DFT-r2SCAN gives BaNb2F12 (space group P1, #1) a mean Bader basin volume (Ba) of 24.1 Å³, a mean Bader basin volume (Nb) of 8.6 Å³ and a mean Bader basin volume (F) of 15.4 Å³. DFT-r2SCAN gives V3W3B4 (space group Amm2, #38) a resistivity times mean free path along worst axis of 14.4 ×10⁻¹⁶ Ω m². r2SCAN+rVV10 predicts that Ag5AuTe6 (space group P-1, #2) has a resistivity times mean free path along worst axis of 64.2 ×10⁻¹⁶ Ω m². DFT-r2SCAN predicts that Rh5Pt (space group Cmmm, #65) has a calculated band gap with spin-orbit coupling of 0.00 eV. DFT-r2SCAN gives antiperovskite La3AlC a field gradient Vzz (La) of -32.6 ×10²¹ V/m², a field gradient's asymmetry (La) of 0.00, a quadrupole coupling size (La) of 162 MHz, a highest NQR line (La) of 34.8 MHz, a field gradient Vzz (Al) of 0.00 ×10²¹ V/m² and a field gradient Vzz (C) of 0.00 ×10²¹ V/m². DFT-r2SCAN predicts that La4Ag2S (space group C2/m, #12) has a magnetic moment of 0.0 μB per atom. DFT-r2SCAN gives Sr2Ni3P3 (space group Immm) a nearest neighbours (Ni–P) of 2.22 Å, a nearest neighbours (Sr–P) of 3.03 Å and a nearest neighbours (Sr–Ni) of 3.07 Å. DFT-r2SCAN gives Ag2PbSiF8 (space group P2/m) an energy above hull of 55 meV/atom, a cohesive energy of 4.12 eV/atom, a density of 5.85 g/cm³ and a formation energy with spin-orbit coupling of -2.400 eV/atom. DFT-r2SCAN gives Mg3Ag2Ga (space group P4/mmm, #123) a states at the Fermi level per eV per atom of its element (Ag 4d) of 0.027, a states at the Fermi level per eV per atom of its element (Ga 4s) of 0.099 and a states at the Fermi level per eV per atom of its element (Ga 4p) of 0.46. r2SCAN+rVV10 predicts that C4H8N10O6 (space group P-1, #2) has a volume of 9 Å³ per atom. In the lab, it shows a volume of 9.88 Å³/atom (150 K, diffraction). DFT-r2SCAN gives Zn2In2Ga (space group P4/mbm, #127) a resistivity times mean free path along worst axis of 8.97 ×10⁻¹⁶ Ω m². DFT-r2SCAN gives NdRhIn5 (space group P4/mmm) a permittivity at 633 nm (ε1) of 0.52 and a permittivity at 633 nm (ε2) of 26. DFT-r2SCAN gives Nd2Zn15Ge2 (space group R-3m, #166) an elastic constant (C11) of 134 GPa, an elastic constant (C12) of 65.4 GPa, an elastic constant (C13) of 51.4 GPa, an elastic constant (C33) of 186 GPa, an elastic constant (C44) of 61.7 GPa and an elastic constant (C14) of 3.3 GPa. DFT-r2SCAN gives YMg2Ag4Zn (space group R-3m, #166) an interband ε2 (3 eV) of 11 and an interband ε2 (5 eV) of 5.2. DFT-r2SCAN gives La8PdAu2 (space group C2/m) an electrons per atom (filled shells, La 5d) of 2.3, a band centre from the Fermi level (filled shells, La 5d) of -1.29 eV, an electrons per atom (filled shells, La 4f) of 0.1, a band centre from the Fermi level (filled shells, La 4f) of -1.23 eV, an electrons per atom (filled shells, Pd 4d) of 9.2 and a band centre from the Fermi level (filled shells, Pd 4d) of -3.29 eV. DFT-r2SCAN predicts that SrCa2LaIn4 (space group R-3m, #166) has a permittivity at 633 nm (ε1) of -5.6 and a permittivity at 633 nm (ε2) of 19.